First-principles data

DFT (LDA) predicts that Sn4Zn2Se5Te (P3m1) has a theoretical minimum vertical band gap of 0.721 eV.
B3LYP gives Cd4ZnHgS6 (P1, No. 1) a theoretical minimum vertical band gap of 2.194 eV.
DFT-HSE06 predicts that hafnium orthosilicate (HfSiO4) (F-43m, No. 216) (+2.4% [110] uniaxial strain) has a theoretical minimum vertical band gap of 6.237 eV.
DFT-HSE06 gives kesterite Cu2ZnGeS4 (I-4) (-3% uniaxial strain along [110]) a theoretical minimum vertical band gap of 1.959 eV and a median photon energy of the optical transitions of 6.354 eV. As measured, unstrained Cu2ZnGeS4 (I-4) has a band gap of 2.25 eV (single crystal, spectroscopic ellipsometry at room temperature).
HSE06@PBE predicts that HfZrO4 (I41/a) (+1% biaxial strain in the (001) plane) has a theoretical minimum vertical band gap of 6.199 eV.
DFT-r2SCAN predicts that In2Al3P5 (R3m, No. 160) (-1.5% biaxial strain parallel to (10-10)) has a theoretical minimum vertical band gap of 2.031 eV.
DFT (LDA) gives zirconium germanate (ZrGeO4) (I41/a, No. 88) (-0.5% biaxial strain parallel to (001)) a theoretical minimum vertical band gap of 3.966 eV.
DFT (LDA) predicts that Zn3HgS2Se2 (R3m, No. 160) has a theoretical minimum vertical band gap of 0.667 eV.